First-principles data

- tungsten(VI) oxide (WO3) in P-42_1m: M06-SX calculated band gap E_g 2.96 eV; vs measured: WO3 (phase not stated): band gap = 2.8 eV (orthorhombic)
- Ni2Pt2Al5Si3 in Fmm2: DFT (r2SCAN) calculated band gap E_g 0.00 eV
- PtSeTe in P3m1: hybrid DFT (HSE06) calculated band gap E_g 0.00 eV
- TiMoNi4Ag2 in P-4m2: hybrid DFT (HSE06) calculated band gap E_g 0.00 eV
- VSiC2 in P3m1, uniaxial [11-20] strain of +1%: hybrid DFT (HSE06) calculated band gap E_g 0.00 eV
- Pt2Ge2TeSe in P21, -1% uniaxial strain along [010]: DFT (PBEsol) calculated band gap E_g 0.19 eV
- triclinic rubrene (C42H28): HSE06+D3 calculated band gap E_g 1.93 eV; vs measured: optical gap = 2.38 eV (20 K, transmission EELS)
- AlAgMo2O8 in P-3m1: DD-r²SCANH calculated band gap E_g 6.36 eV
- Pb3SeTe2 in P-3m1: GW (G0W0 from HSE06) calculated band gap E_g 1.12 eV
- ordered CGe0.25Si1.75 in P3m1: DFT (PBEsol) calculated band gap E_g 0.00 eV
- potassium hexachlorocadmate (K4CdCl6) in R-3c, biaxial ε_∥ = -1.5%, (0001) plane: revM06 calculated band gap E_g 6.95 eV
- CsLaPbF6 in P321, ordered, space group P3, 40% unlike pairs: hybrid DFT (HSE06) calculated band gap E_g 6.32 eV
- NbSnPtS6 in P3m1, 2 GPa: PBEsol+DMFT calculated band gap E_g 0.00 eV
- Li3NpO4 in Fmmm: DFT (PBEsol) (remark: doubtful) calculated band gap E_g 0.00 eV
- SrPdAl in P-62m: DFT (PBEsol) calculated band gap E_g 0.00 eV
- beta-tetrathiafulvalene (C6H4S4): TASK calculated band gap E_g 2.19 eV